DFT results

Cs2CrTe2 (Ibam)
functional: r²SCAN
volume per atom: 44.3 Å³ per atom

SmZn5 (P6/mmm), compare: unasked
functional: DFT-LDA
remark: 4f levels left out
V0 (LDA): 15.89 Å³ per atom
energy of formation ΔEf (DFT-LDA): -0.331 eV atom⁻¹
expt.: volume = 17.68 Å³/atom (diffraction)

LuSeF (P4/nmm)
functional: DD-r2SCANH with spin-orbit coupling
calculated energy gap: 2.23 eV

Si2O3(OH)2·2H2O (Cc)
functional: r2SCAN+rVV10
density: 1.61 g/cc
atomisation energy per atom: 4.74 eV atom⁻¹